DFT results

[DFT (PBEsol)] Cd3Mg2S3Te2 in I-4m2 (remark: doubtful): hole eff. mass (directional harmonic avg.) = 0.606 m_e
[DFT (r2SCAN)] NZn2 in #136, in the Co2N lattice: reflectivity at 589 nm = 22.55 %, refractive index at a wavelength of 589 nm = 0.814, k (589 nm) = 0.956, refractive index at a wavelength of 193 nm = 1.828, k (193 nm) = 1.094
[DFT (r2SCAN)] γ''-NbNi3, under biaxial strain of +0.75% in the (001) plane: ε⊥ (normal to the (001) plane) = -0.800 %
[DFT (r2SCAN)] CaS6SnSr4 in #12: calculated direct gap Eg,dir = 2.665 eV
[DFT (PBEsol)] wurtzite-derived Mg2N3P, ε_[001] = +1.5%, uniaxial: cell volume per atom = 10.9 A^3/atom [experiment: unstrained Mg2N3P (Cmc21): volume 10.87 Å³/atom (diffraction)]
[optB88-vdW] AlAu4GaLa2Zn2 in #21, strained +1.8% in shear between [100] and [010] (remark: doubtful: the k-mesh, or the interpolation on it, may be too coarse): DOS within ~0.2 eV of EF = 0.662 states/eV per atom
[MS1] BaSrHf2O6 in Fm-3m: ΔHf = -3.51 eV/atom
[WC] CrN6TiZr4 in #12: net spin moment = 0.13 μB per atom
[DFT (r2SCAN)] Mg7S5Se2 in #166: CBM effective mass = 0.34 m_e
[SG4] CrOs3 in #59: DOS within ~0.2 eV of EF = 0.795 states/eV per atom
[DFT (PBEsol)] FeGe2 (iron digermanide) in #123, ferromagnetically ordered: S-wave velocity of the polycrystalline material = 3.251 km/s, Debye temperature (elastic) = 444.9 K
[PET-OMAD-S (machine-learned potential)] Nb2W9 in #12: bulk modulus B0 = 268 GPa